Computed values

## Sr3Cu2Fe2O5Se2 [I4/mmm]
DFT (LDA) results
average DOS within approximately ±0.4 eV of the Fermi level: 0.357 states/eV per atom
spin polarization ratio near the Fermi energy: -26.90 %
largest single-site spin moment (m_max): 2.992 μ_B
experiment: ordered moment = 3.6 μB (for Fe, 2 K, neutron powder diffraction)

## rhombohedral Au4Co3IrTe8 [#166]
r²SCAN-L results
average DOS within approximately ±0.4 eV of the Fermi level: 0.310 states/eV per atom

## rhombohedral Gd6TaO12 [#148]
OFR2 results
average DOS within approximately ±0.4 eV of the Fermi level: 0.248 states/eV per atom
spin polarization ratio near the Fermi energy: 94.67 %
largest single-site spin moment (m_max): 6.611 μ_B

## trigonal Sn6Ge5Si [#156]
vdW-DF-cx results
average DOS within approximately ±0.4 eV of the Fermi level: 0.188 states/eV per atom

## monoclinic Mn3Co2Pt3Ni4 [#10], strained +3.38% in shear between [100] and [010]
vdW-DF2 results
average DOS within approximately ±0.4 eV of the Fermi level: 1.197 states/eV per atom
spin polarization ratio near the Fermi energy: 1.93 %
largest single-site spin moment (m_max): 3.258 μ_B

## monoclinic ordered Hf0.25Zr0.75Si2 [#8], Imm2 configuration
HSE12 results
average DOS within approximately ±0.4 eV of the Fermi level: 0.208 states/eV per atom

## orthorhombic Sr2Y4Au4ZnAgIn6 [#44], at the lattice parameters of Ca2Y4Au4ZnAgIn6
DFT (r2SCAN) results
average DOS within approximately ±0.4 eV of the Fermi level: 0.349 states/eV per atom

## orthorhombic Ag3AlF8 [#21], +2% [100] uniaxial strain
AM05 results
average DOS within approximately ±0.4 eV of the Fermi level: 0.535 states/eV per atom

## MnPtSe3S [Pm], spins 120° spiral
DFT (LDA) results
average DOS within approximately ±0.4 eV of the Fermi level: 0.496 states/eV per atom
largest single-site spin moment (m_max): 2.505 μ_B
energy difference ΔE with respect to the FM-initialised solution: -11.70 meV per Mn atom

## Rh2HgGa [P42/mmc]
v2-sregTM results
remark: doubtful
average DOS within approximately ±0.4 eV of the Fermi level: 0.470 states/eV per atom

## orthorhombic Pt2NiAl3 [#72]
DFT (r2SCAN) results
average DOS within approximately ±0.4 eV of the Fermi level: 0.482 states/eV per atom
energy difference ΔE with respect to the P-4m2 ordered configuration: 11.12 meV per atom

## CaV3O8 [C2/m]
DFT (PBEsol) results
average DOS within approximately ±0.4 eV of the Fermi level: 0.314 states/eV per atom
spin polarization ratio near the Fermi energy: 83.28 %
largest single-site spin moment (m_max): 0.823 μ_B

## TaSn3Se8 [P2/m]
v2-sregTM results
average DOS within approximately ±0.4 eV of the Fermi level: 0.212 states/eV per atom

## trigonal ordered ReSe1.25Te0.75 [#156]
vdW-DF2 results
average DOS within approximately ±0.4 eV of the Fermi level: 0.828 states/eV per atom

## cubic ordered PdSi1.5Ge0.5 [#224]
MS-PBEl results
average DOS within approximately ±0.4 eV of the Fermi level: 0.305 states/eV per atom

## HfZrC2 [P63/mmc]
WC results
average DOS within approximately ±0.4 eV of the Fermi level: 0.187 states/eV per atom

## triclinic FeMn3Ni3 [#1]
DFT (r2SCAN) results
average DOS within approximately ±0.4 eV of the Fermi level: 0.956 states/eV per atom
largest single-site spin moment (m_max): 3.325 μ_B

## orthorhombic W6CoPtNi4 [#38], at the lattice parameters of Fe6CoPtNi4
hybrid DFT (HSE06) results
average DOS within approximately ±0.4 eV of the Fermi level: 0.439 states/eV per atom

## tetragonal Pt2Si3 [#116], at the lattice parameters of Co2Si3
N12 results
average DOS within approximately ±0.4 eV of the Fermi level: 0.290 states/eV per atom

## orthorhombic Ti2Ta2CoAl7 [#44], -1.5% biaxial (001) strain at constant perpendicular cell length
DFT (PBEsol) results
average DOS within approximately ±0.4 eV of the Fermi level: 0.580 states/eV per atom
spin polarization ratio near the Fermi energy: -1.41 %
largest single-site spin moment (m_max): 0.360 μ_B
energy relative to the unstrained structure: 7.354 meV per atom
mean in-plane normal stress in the tension-positive convention: -5.199 GPa

## trigonal HfNbS4 [#164], ε = +2.4% along [1-100], all other strain components zero
HISS results
average DOS within approximately ±0.4 eV of the Fermi level: 0.286 states/eV per atom

## orthorhombic Sr7In3O2 [#65], +1% [100] uniaxial strain
DFT (r2SCAN) results
average DOS within approximately ±0.4 eV of the Fermi level: 0.417 states/eV per atom
energy relative to the unstrained structure: 0.423 meV per atom
stress along the uniaxial loading direction (positive for tension): 0.525 GPa

## trigonal Hf3ZrIn2C2 [#156]
DFT (r2SCAN) results
average DOS within approximately ±0.4 eV of the Fermi level: 0.274 states/eV per atom

## cubic SeS2 (selenium disulfide) [#205]
r²SCAN+D3(BJ) results
average DOS within approximately ±0.4 eV of the Fermi level: 0.327 states/eV per atom
total energy with respect to the R-3m structure: 235.6 meV per atom

## trigonal Ti3VC2P2 [#164]
hybrid DFT (HSE06) results
average DOS within approximately ±0.4 eV of the Fermi level: 0.330 states/eV per atom

## ZrTi3B2 [P-1], -0.75% biaxial strain in the (100) plane
hybrid DFT (HSE06) results
average DOS within approximately ±0.4 eV of the Fermi level: 0.428 states/eV per atom
energy relative to the unstrained structure: 1.760 meV per atom
mean in-plane normal stress in the tension-positive convention: -2.805 GPa

## tetragonal TiFeCoSi [#93]
OFR2 results
average DOS within approximately ±0.4 eV of the Fermi level: 0.484 states/eV per atom
spin polarization ratio near the Fermi energy: 62.67 %
largest single-site spin moment (m_max): 0.661 μ_B

## monoclinic ZrTaSn2S8 [#10], +2.4% biaxial (100) strain at constant perpendicular cell length
SCAN+rVV10 results
average DOS within approximately ±0.4 eV of the Fermi level: 0.205 states/eV per atom
energy relative to the unstrained structure: 8.876 meV per atom
mean in-plane normal stress in the tension-positive convention: 2.431 GPa

## tetragonal TaTi5Fe4Cu2 [#139]
DFT (PBEsol) results
remark: doubtful: the average over energy may be far from the value at the Fermi level itself, and can even change the other way
average DOS within approximately ±0.4 eV of the Fermi level: 0.916 states/eV per atom

## rhombohedral W3Ti2Si2C7 [#160], pressurized to 1.5 GPa
optB88-vdW results
remark: doubtful: the average over energy may be far from the value at the Fermi level itself, and can even change the other way
average DOS within approximately ±0.4 eV of the Fermi level: 0.409 states/eV per atom

## rhombohedral Sb4MnSe8 [#166], +2.4% biaxial (0001) strain at constant perpendicular cell length
DFT (r2SCAN) results
average DOS within approximately ±0.4 eV of the Fermi level: 0.425 states/eV per atom
spin polarization ratio near the Fermi energy: 12.28 %
largest single-site spin moment (m_max): 4.305 μ_B
energy relative to the unstrained structure: 9.501 meV per atom
mean in-plane normal stress in the tension-positive convention: 2.310 GPa

## hexagonal La3VSb5 [#193]
DFT (PBEsol) results
remark: doubtful
average DOS within approximately ±0.4 eV of the Fermi level: 0.612 states/eV per atom